Calculated properties

formula	symmetry	case	measured	method	volume [Å3/atom]
IrRhZnAl	F-43m	-1.6% biaxial strain in the (110) plane	-	DFT (PBEsol)	13
Sr3GeO5	P-43m	at 5 GPa	-	PET-OMat-S (machine-learned potential)	16
hexagonal BaBr$_{2}$	P$\bar{6}$2m	-1.5% uniaxial strain along [1-100]	unstrained BaBr2 (Pnma): volume 33.90 Å³/atom (diffraction)	r2SCAN meta-GGA	34
In$_{3}$AlP$_{2}$As$_{2}$	C2	-	-	HSE06 hybrid DFT	26
CaHfN$_{2}$	I4$_{1}$/amd	-	-	PET-OMat-S (machine-learned potential)	13
Fe$_{5}$Al$_{4}$Si	P4/mmm	+1.5% biaxial strain in the (110) plane	-	DFT (PBEsol)	11
AlZn	Cm	-	-	r²SCAN+SOC	15
BaAgGa$_{3}$	I4mm	-	-	MACE-MPA-0 (machine-learned potential)	24
Zr$_{4}$SbC$_{2}$As	P$\bar{6}$m2	-	-	DFT-LDA	16
MgBeZn$_{2}$S$_{4}$	P3m1	-	-	DFT (PBEsol)	19
V4ReMo3	Fmmm	-	-	DFT (PBEsol)	14
Pb$_{2}$GeSSe$_{2}$	Imm2	-	-	mBEEF	27
ZnAl$_{2}$Te$_{4}$	P4/nbm	-	-	MACE-MPA-0 (machine-learned potential)	30
Zr$_{6}$PtZn	Pm$\bar{3}$	-	-	HISS	20
NiSi	Pmmn	-	NiSi (Pnma): volume 12.10 Å³/atom (diffraction)	PET-MAD-S 1.6 (machine-learned potential)	11
Ta$_{3}$Nb$_{2}$W	Cmmm	-	-	r²SCAN-L	18
NaIBr$_{2}$	R$\bar{3}$m	-	-	r2SCAN meta-GGA	37
CSi$_{2}$	P2/m	-	-	DFT-LDA	12
spinel CdIn$_{2}$O$_{4}$	Fd$\bar{3}$m	+1% biaxial strain in the (110) plane	unstrained CdIn2O4 (Fd-3m): volume 13.75 Å³/atom (diffraction)	DFT (PBEsol)	14
IrAgTe$_{4}$	P2/m	at 1 GPa	-	r²SCAN+SOC	27
In	R-3m	-	In (I4/mmm): volume 25.49 Å³/atom (diffraction)	DFT (PBEsol)	26
Rh$_{3}$NiAl$_{4}$	P4/mmm	-	-	optB88-vdW	13
GeSiC	P3m1	at 6 GPa	-	PET-OMat-S (machine-learned potential)	13
CaPd2Al	Pmmn	-	-	r2SCAN meta-GGA	20